Calculated properties

Zn<sub>2</sub>STe in P3m1, biaxial ε<sub>∥</sub> = -3%, (0001) plane
functional: GGA-PBE
theoretical E<sub>gap</sub>: 0.2 eV
lab value: unstrained ZnS0.5Te0.5 (alloy): band gap 2.36 eV

HfTi<sub>3</sub>C<sub>4</sub> in Pm-3m
functional: GGA-PBEsol
volume: 11 Å^3/atom

hexagonal NiS
functional: r²SCAN
elastic tensor component C<sub>33</sub>: 220.4 GPa
elastic tensor component C<sub>44</sub>: 5.55 GPa
ν<sub>VRH</sub>: 0.446
polycrystalline P-wave velocity: 5.413 km/s
polycrystalline shear wave velocity: 1.686 km/s
Debye temperature (elastic): 242.2 K
lab value: Debye temperature 373 K (calorimetric, low-temperature heat capacity)

Ta in Im-3m
functional: GGA-PBEsol
remark: doubtful
electron-phonon coupling parameter: 0.939
lab value: electron–phonon coupling constant 0.65 (empirical value)